Calculated properties

## CSi7 in P-4m2, no. 115
r2SCAN meta-GGA results
volume per atom: 17 Å³ per atom

## Mg2Ag3PdAl4 in P1, no. 1, +1.6% uniaxial strain along [100]
r2SCAN meta-GGA results
a-axis lattice constant: 5.375 Å
b lattice parameter: 5.281 Å
c lattice constant: 6.948 Å
crystal density: 5.693 g/cm^3
average nearest-neighbour interatomic distance: 2.659 Å
min. Pd–1NN distance: 2.518 Å

## Mg2P2O7 in P21/c, no. 14
DFT (PBEsol) results
harmonic average of the effective mass of holes over crystal directions: 3.062 m₀

## FePtSe in P-3m1, no. 164, on the lattice of FeNiSe
SOGGA results
reflectance (589 nm): 60.42 %
refractive index at a wavelength of 589 nm: 2.600
extinction coefficient at 589 nm: 3.649
refractive index at a wavelength of 193 nm: 1.715
extinction coefficient at 193 nm: 2.068

## HfZrTi2O8 in Cm
r2SCAN meta-GGA results
a-axis lattice constant: 10.85 Å
b lattice parameter: 3.926 Å
c lattice constant: 7.726 Å
crystal density: 5.313 g/cm^3
average nearest-neighbour interatomic distance: 1.954 Å
β (conventional cell): 110.5 °

## TiSn4S8Se2 in C2/m, no. 12
PET-OMat-S+D3(BJ) (machine-learned potential) results
lowest ω_opt(Γ) (< 0 if imaginary): -89.83 cm⁻¹

## Ba2Ca2Hg4BiSb3 in Cm, no. 8
N12 results
density of states within about 0.4 eV of the Fermi energy: 0.360 states/eV per atom

## LaSb in P4/mmm, no. 123
r2SCAN meta-GGA results
volume per atom: 31 Å³ per atom
measured: LaSb (Fm-3m): volume = 33.93 Å³/atom (diffraction)